DFT results

WTe2, Sb substituting for Te in a sheet, under +1% of biaxial strain in its plane, 12.5% Sb / LDA (remark: doubtful) / E_vac − EF: 4.9 eV
bcc Fe / PBE / length of lattice vector a: 2.840 Å / mass per unit volume: 8.096 g/cm^3 / avg. NN distance rNN: 2.460 Å / minimum distance between any two atoms: 2.460 Å [lab value: a = 2.86 Å (bcc, 298 K), density = 7.874 g/cm³ (alpha)]
diamond-cubic Ge [Fd-3m], P substituting for Ge, 6.25% P / PBE / length of lattice vector a: 5.766 Å / average nearest-neighbor distance at the 4-coordinate dopant site: 2.494 Å / change in average atomic volume: 0.292 %
YPtGa3 [I-4m2] / PBEsol / density of states N(E) averaged over approximately EF ± 0.2 eV: 0.425 states/eV per atom
B82-Zr2Al [P63/mmc] / EAM (force field) / volume per atom: 22 Å³/atom
Sr (110) surface [Im-3m], film thickness 6.6 Å / LDA (remark: doubtful) / density of states N(E) averaged over approximately EF ± 0.2 eV: 1.024 states/eV per atom
W3Ge2Si4 (001) surface [C2/m], film thickness 4.5 Å / PBEsol / avg. NN distance rNN: 2.500 Å / film thickness measured between the outermost atomic centers: 3.456 Å / minimum distance between any two atoms: 2.453 Å
CdZn5Te3Se3 [Cm] / PET-OMAD-S (machine-learned potential) / compression modulus: 53 GPa
CoNiAl2 (100) surface [I4/mmm], film thickness 4.1 Å / EAM (force field) / surface energy σ: 2.5 J/m²
B2PN [Cm] / SevenNet-0+D3(BJ) (machine-learned potential) / volume per atom: 8 Å³/atom
In3AlPAs3 [P3m1], V_In^0 defect (site 1 of 3), 32-site supercell / LAK / maximum spin magnetic moment on a single atom: 0.353 μB
MoWS3Se [P3m1], Se_Mo^0 defect (next to 6 S), 36-atom host supercell, chemical potentials taken from the elemental phases / r²SCAN+D3(BJ) / E_form: 6.3 eV
TiTa2NbAl12 [Pmmm], Ta_Al^0 defect (site 2 of 6), 32-site supercell / SCAN / density of states N(E) averaged over approximately EF ± 0.4 eV: 0.283 states/eV per atom
HfMn2 [P6_3/mmc] / PBEsol / formation energy from the elements: -0.3 eV/atom [lab value: formation enthalpy = -60.9 kJ/mol, or -0.2104 eV/atom (powder, high-temperature direct synthesis calorimetry)]
O1-NiO2 / PBE+D3(BJ) / computed energy band gap: 0.8 eV
Sc2FeCoRh2 [C2/m] / MS2 / computed energy band gap: 0.0 eV